First-principles data

crystal; space group; method; result; experimental value
Cu3N; Pm-3m; r²SCAN+D4; cell volume per atom 13.4 Å³/atom; volume 13.87 Å³/atom (diffraction)
inverse spinel copper ferrite; Imma; BLYP; ΔE_f -1.17 eV per atom; CuFe2O4 (phase not stated): formation enthalpy -230.69 kcal/mol (single crystal, 298 K)